First-principles data

Al2NP (P3m1) by GGA-PBE -> volume 15.3 Å3/atom
cubic Pt (Im-3m) by GFN1-xTB (tight binding) -> volume 17.2 Å3/atom [experiment: Pt (Fm-3m): volume = 15.09 Å³/atom (diffraction)]
trigonal Ga3InTe4 (P3m1) by rVV10 -> volume 32.9 Å3/atom
monoclinic CuAsBr4 (C2/m) by PBE+D3(BJ) -> volume 26.0 Å3/atom
tetragonal NbHfC2 (P4/mmm) by GGA-PBE -> volume 11.9 Å3/atom
triclinic Ti3ZrO8 (P1) by GGA-PBEsol -> volume 10.2 Å3/atom
Ruddlesden-Popper ZrBa2O4 (I4/mmm) by optB88-vdW -> volume 17.4 Å3/atom [experiment: volume = 17.16 Å³/atom (diffraction)]
cubic Ni6PtFe (Fm-3m), (111) plane strained biaxially by +1% by GGA-PBE -> volume 11.9 Å3/atom
tetragonal SnCs2BrI5 (I4mm) by r²SCAN -> volume 44.8 Å3/atom
CuAu-ordered Ga2AsSb (P-4m2) by MACE-MPA-0 (machine-learned potential) -> volume 26.7 Å3/atom
ZrTiSi2 (Pmmm) by r²SCAN -> volume 16.2 Å3/atom
monoclinic Cu7AgO4 (C2/m), (001) plane strained biaxially by +4.5% by PET-OMat-S (machine-learned potential) -> volume 13.9 Å3/atom
trigonal SiSn (P-3m1) by GGA-PBEsol -> volume 26.4 Å3/atom
CdSnN2 (R3m) by LDA -> volume 15.3 Å3/atom
CePbGa2O6 (R32) by MACE-MPA-0 (machine-learned potential) -> volume 12.1 Å3/atom
tetragonal GaAl (P4/mmm), under 4 GPa pressure by GGA-PBE -> volume 16.6 Å3/atom
SiO2 (I-4m2) by GGA-PBEsol -> volume 21.2 Å3/atom [experiment: SiO2 (P3221): volume = 12.56 Å³/atom (diffraction)]
orthorhombic Ru3Mn3Ge2 (Amm2) by GGA-PBE -> volume 13.4 Å3/atom
In2Al3P2As3 (R3m), -1.5% biaxial strain in the (11-20) plane by MACE-MPA-0 (machine-learned potential) -> volume 24.0 Å3/atom
trigonal GaIn2Sb3 (P3m1), (0001) plane strained biaxially by +1% by MACE-MPA-0 (machine-learned potential) -> volume 34.5 Å3/atom
tetragonal CuNiIr2 (I4/mmm) by MACE-MPA-0 (machine-learned potential) -> volume 13.0 Å3/atom
HgZn3S2Te2 (P3m1), -1% biaxial strain in the (0001) plane by GGA-PBEsol -> volume 24.7 Å3/atom
NaSmS2 (P4/mmm), -2.4% biaxial strain in the (001) plane by PET-OMat-S (machine-learned potential) -> volume 22.1 Å3/atom
trigonal Bi2TeSe (P3m1), -4.5% [1-100] uniaxial strain by PBE+D3(BJ) -> volume 30.8 Å3/atom